DFT results

FePtNi in Imm2
functional: DFT-PBEsol
density of states within about 0.2 eV of the Fermi level: 0.860 states/eV per atom
mean Fermi velocity: 3.347 10⁵ m/s
spin polarisation near the Fermi level: -37.73 %
largest spin moment on one atom: 2.820 μB

MgSr2B2O6 in C2/m, +1.5% equibiaxial strain in (010)
functional: DFT-PBE
lattice constant a: 9.263 Å
lattice constant b: 5.160 Å
lattice constant c: 6.288 Å
density: 3.998 g/cm³
mean distance to the nearest neighbour: 1.682 Å
shortest distance from O to its first shell of neighbours: 1.386 Å
experiment: MgSr2B2O6 (C2/m): a = 9.046, b = 5.158, c = 6.103 Å (single crystal, 113 K, single-crystal X-ray diffraction, on the paper's own axes)

anti-Ruddlesden-Popper Ca4Sb2O in I4/mmm, +0.8% biaxial strain in the (001) plane
functional: DFT-PBEsol
hole mass (harmonic mean over directions): 0.302 m_e
energy relative to the unstrained cell: 1.050 meV/atom
mean in-plane stress, positive in tension: 0.916 GPa

ordered Sn0.5Ge0.5Se2 in P-3m1, [0001]–[1-100] shear strain: +4.5%
functional: RPBE+D3
density of states within about 0.4 eV of the Fermi level: 0.247 states/eV per atom

Ni4Pt3Ge3Si in P3m1
functional: DFT (LDA)
density of states within about 0.4 eV of the Fermi level: 0.438 states/eV per atom

VHfS4, nanosheet, uniaxial strain of +1.6% in the sheet plane, transverse to the shortest primitive vector
functional: DFT-PBEsol
net magnetic moment: 0.17 μB/atom

Cd2SSe in Pmn21
functional: Stillinger-Weber (force field)
volume: 26.2 Å³/atom

gallium nitride, nanosheet
functional: LAK
ionization energy: 5.51 eV

NiPdCoMn in Pmm2, +2.25% equibiaxial strain in (100)
functional: DFT-PBEsol
density of states within about 0.2 eV of the Fermi level: 0.801 states/eV per atom
mean Fermi velocity: 2.909 10⁵ m/s
spin polarisation near the Fermi level: -43.33 %
largest spin moment on one atom: 3.306 μB
energy relative to the unstrained cell: 14.27 meV/atom
mean in-plane stress, positive in tension: 8.040 GPa

Sn3SiGe4 in P3m1, -3.6% biaxial strain in the (11-20) plane, other dimensions held
functional: PET-OMAD-S+D3(BJ) (machine-learned potential)
energy relative to the unstrained cell: 30.37 meV/atom
mean in-plane stress, positive in tension: -5.399 GPa

beta-MnO2 in P42/mnm
functional: DFT-PBEsol
density of states within about 0.2 eV of the Fermi level: 0.245 states/eV per atom
largest spin moment on one atom: 2.422 μB
experiment: ordered moment 2.34 μB (for Mn)

strontium cerate in P3m1, +2.4% biaxial strain in (0001), no Poisson relaxation
functional: DFT-PBE
lowest optical phonon at the zone centre (negative if imaginary): 97.88 cm⁻¹
mean electronic relative permittivity: 5.815
long-wavelength refractive index (mean over directions): 2.411